NbZrN2 (P-6m2) was studied in GGA-PBEsol, where its volume equals 11.1 Å³/atom. Within MACE-MPA-0 (machine-learned potential), PdCoNi (P3m1) is found to have a volume of 12.7 Å³/atom. ordered InSb0.5P0.5 (P-4m2) was studied in DFT-LDA, where its volume equals 29.1 Å³/atom. Within GGA-PBE, Ni3Ir (R-3m) is found to have a volume of 12.2 Å³/atom. Experimentally, SnRb2O2 (P212121) has a volume of 24.10 Å³/atom (diffraction). SnRb2O2 (P212121) was studied in PET-OMat-S (machine-learned potential), where its volume equals 25.5 Å³/atom. When NbLiO3 (R3c) is measured, the volume is 10.62 Å³/atom (300 K, diffraction). Within GGA-PBE, ferroelectric NbLiO3 (R3c) is found to have a volume of 10.9 Å³/atom. In3GaPSb3 (Amm2) was studied in PET-MAD-S 1.6+D3(BJ) (machine-learned potential), where its volume equals 30.5 Å³/atom. VTiO4 (Cmmm) was studied in GGA-PBE, where its volume equals 10.4 Å³/atom.